CoPt₃ (R3̄m, No. 166); PBEsol+DMFT; calculated bandgap 0.00 eV
Ta2O5 (C2/m); r2SCAN; modulus of rigidity (Hill average) 26.12 GPa; Young's modulus (Voigt–Reuss–Hill average) 69.56 GPa; polycrystalline Poisson's ratio ν (Hill average) 0.331; polycrystalline longitudinal elastic wave velocity vl 4.156 km/s; isotropic aggregate VS 2.087 km/s [experiment: Ta2O5 (phase not stated): shear modulus 58 GPa (effective C44 of textured sputtered film, surface acoustic waves), Young's modulus 144 GPa (film, dual ion beam sputtered, after annealing), Poisson's ratio 0.29 (film), longitudinal speed of sound 4.8 km/s (textured polycrystalline sputtered film), transverse speed of sound 2.6 km/s (textured sputtered film, surface acoustic waves)]
La₂NbAsO₈ (I4̄m2, No. 119); HSE06; volume 15.7 Å³/atom
ScNbAl₄ (F4̄3m, No. 216); HSE06; calculated bandgap 0.00 eV
TiTaHfRu₃ (P3m1, No. 156); SOGGA; volume 15.2 Å³/atom
CV₂ (P3̄m1, No. 164), -2.4% axial strain in the [112̄0] direction; PBEsol; volume 10.4 Å³/atom [experiment: unstrained CV2 (Pbcn): volume 10.99 Å³/atom (diffraction)]
Nb4AsP3 (C2); PBEsol; formation energy -1.01 eV per atom
La₃FeSb (P4mm, No. 99); N12 (remark: without LO-TO splitting); highest Γ-point phonon frequency 133 1/cm
2H-MoTe2 (P63/mmc); LDA; formation energy -0.29 eV per atom [experiment: MoTe2 (P21/m): formation enthalpy -84 kJ/mol (powder, 298.15 K, quoted from O'Hare and Hope)]
silicon disulfide (Pna2₁, No. 33); DD-RSH-CAM; calculated bandgap 4.84 eV
LiHfPtAl (F4̄3m, No. 216); HSE06 (remark: without LO-TO splitting); highest Γ-point phonon frequency 415 1/cm
YRuPO (P4/nmm, No. 129); PBEsol; compression modulus 123 GPa
Zr₃S₄Te₂ (P3̄m1, No. 164), -1% biaxial strain parallel to (0001); r2SCAN+rVV10; DOS within ~0.2 eV of EF 0.227 states/eV per atom; energy difference ΔE with respect to the unstrained lattice 2.244 meV per atom; mean in-plane stress (negative in compression) -1.422 GPa
LiBa₂CuP₂ (P6̄m2, No. 187); PBEsol; formation energy -0.84 eV per atom
Cs₂CaS₂ (Ibam, No. 72); LMBJ; calculated bandgap 4.35 eV
Cu₃SbS₄ (P4̄3m, No. 215), with the lattice vectors of Cu₃AsS₄; r2SCAN; avg. NN distance rNN 2.258 Å; mean distance d_avg of the 4 nearest atoms from the Sb site 2.410 Å